First-principles data

Calculations on CaLaFeSbO6 (P21) with HSE06, on the structure from r2SCAN+U, of the electrons alone, at long wavelengths yield an index of refraction of 2.006 and a birefringence Δn of 0.019.

Calculations on Zn2TiON2 (Cmc21) with r2SCAN yield a density ρ of 5.09 g/cm3, a formation energy ΔE_cp relative to the most competing phases of 18 meV per atom and a cohesive energy (E_coh) of 4.58 eV atom⁻¹.

With r2SCAN+U, we obtain for SmVO3 (Pnma) an atomic volume of 11.6 Å3/atom. In the lab, SmVO3 (Pm-3m) shows a volume of 11.77 Å³/atom (diffraction).

Calculations on Sr5In2Bi6 (Pbam) with r2SCAN yield a modulus of rigidity of 20 GPa and a Young's modulus of 49 GPa.

With r2SCAN, we obtain for ordered Hf0.8Zr0.2N (R3m) a modulus of rigidity of 178 GPa and a Young's modulus of 438 GPa.

With r2SCAN+rVV10, we obtain for Sc2Pd (Fd-3m) a modulus of rigidity of 35 GPa and a Young's modulus of 93 GPa.

Calculations on MgGa2S4 (R-3m) with HSE06 yield a computed minimum direct band gap of 2.29 eV and a computed E_g (with SOC) of 2.25 eV.

With r2SCAN, we obtain for GdIn3 (Pm-3m) a magnetic moment per atom of 0.00 Bohr magnetons per atom.

Calculations on MgMnTiO4 (Imma) with time-dependent r2SCAN yield a main peak position of the TDDFT energy-loss function of 23.4 eV.

With r2SCAN+U, we obtain for Bi3FeO7 (P21) a bulk modulus B of 102 GPa.

With r2SCAN, we obtain for the (0001) surface of BaAl2Sb2O7 (R32) an E_vac − E_VBM of 4.84 eV.

With r2SCAN, we obtain for CaRhCu (Ima2) a formation energy from the elements of -0.18 eV atom⁻¹.